First-principles data

CrVO3 (R3c) was studied in HSE03 (remark: not the ground state), where its net moment equals 1.00 μB/atom.
Within PBEsol, Nb2Cr2CN(010) surface (P21/m) (4.6 Å thin film) (remark: doubtful) is found to have a net moment of 0.40 μB/atom.
A sheet of iron oxychloride (Pmmn) (2 monolayers) was studied in LDA+U (remark: not the ground state), where its net moment equals 1.67 μB/atom.
Within r2SCAN, CoCu2 (I4/mmm) is found to have a net moment of 0.57 μB/atom.
FeCoO2(110) surface (P4/mmm) (4.2 Å thin film) was studied in revPBE (remark: not the ground state), where its net moment equals 1.75 μB/atom.
Li6MnCl8 (Fm-3m) was studied in HSE06, where its net moment equals 0.33 μB/atom.
A (001) film of iron (thickness ≈ 7 Å) was studied in PBE, where its net moment equals 2.66 μB/atom.
Within RPBE, the (100) surface of Mn2RuGe (Ama2) (4.1 Å film) is found to have a net moment of 1.45 μB/atom.
A (001) film of MoCo2B4 (about 12 Å thick, with manganese in place of the outermost cobalt) was studied in PBEsol, where its net moment equals 0.14 μB/atom.
Within PBEsol, a (100) film of Fe2Ni3 (parent-cubic {211} orientation, thickness of about 7 Å, with replacement of the outermost iron by manganese) is found to have a net moment of 1.67 μB/atom.
FeCo6(11-20) surface (R-3m) (6.1 Å thin film) was studied in PBEsol, where its net moment equals 1.85 μB/atom.
Within PBE, VNiSi(110) surface (F-43m) (3.9 Å thin film) is found to have a net moment of 0.33 μB/atom.
Fe5Co2(110) surface (C2/m) (7.7 Å thin film) was studied in PBEsol, where its net moment equals 2.40 μB/atom.
A (11-20) film of manganese antimonide (about 8 Å thick, with titanium in place of the outermost manganese) was studied in PBE, where its net moment equals 0.94 μB/atom.
Within PBEsol, Mn2RuPtP2(100) surface (Pmn21) (7.3 Å thin film) is found to have a net moment of 1.03 μB/atom.
Within PBE, NaMnF4(001) surface (P21/c) (11.2 Å thin film) is found to have a net moment of 0.67 μB/atom.
Within PBEsol, the (100) surface of MnFeNi2 (I-4m2) (3.5 Å film) (remark: not the ground state) is found to have a net moment of 2.10 μB/atom.
Within r2SCAN, chromium sulfide bromide (Pmmn) is found to have a net moment of 1.00 μB/atom. Experimentally, it has a saturation moment per atom of 0.9167 μB (orthorhombic layered van der Waals, single crystal, in a saturating field, magnetization).
MnCoFe4O8 (F-43m) was studied in LDA (VWN), where its net moment equals 0.86 μB/atom. As measured, Co0.5Mn0.5Fe2O4 (Fd-3m) has a saturation moment per atom of 0.53 μB (nanostructure, 4.2 K, VSM to 12 T).
Within PW91, L12 Fe3Pt(111) surface (6.4 Å thin film) is found to have a net moment of 2.25 μB/atom.
La2ScTiO6 (I4/m) was studied in r2SCAN, where its net moment equals 0.10 μB/atom.
cobalt(110) surface (Fm-3m) (4.9 Å thin film) was studied in PBEsol, where its net moment equals 1.72 μB/atom.
europium telluride(001) surface (Fm-3m) (6.4 Å thin film) was studied in PBEsol, where its net moment equals 3.50 μB/atom.
Within PBE+D3(BJ), VSnS3Se (P21/m) is found to have a net moment of 0.14 μB/atom.
A sheet of 2H-vanadium disulfide (3 monolayers) was studied in PBE+D3(BJ), where its net moment equals 0.29 μB/atom.
Within PBE, CrMn3Te4(10-10) surface (P-3m1) (3.6 Å thin film) (remark: not the ground state) is found to have a net moment of 1.96 μB/atom.
CaCo2As2(101) surface (I4/mmm) (3.7 Å thin film) was studied in LDA, where its net moment equals 0.00 μB/atom.
Within PBE, CrPtTe2(11-20) surface (P-3m1) (8.4 Å thin film) is found to have a net moment of 0.76 μB/atom.
Within PBEsol, L10 PdNi(110) surface (P4/mmm) (5.6 Å thin film) is found to have a net moment of 0.60 μB/atom.
Within AM05, CrNbO4 (I-4m2) is found to have a net moment of 0.49 μB/atom.
CoFe(001) surface (P2/c) (8.0 Å thin film) was studied in PBE, where its net moment equals 2.24 μB/atom.
Within PBEsol, CaMnZn2(100) surface (P4/nmm) (6.1 Å thin film) is found to have a net moment of 0.64 μB/atom.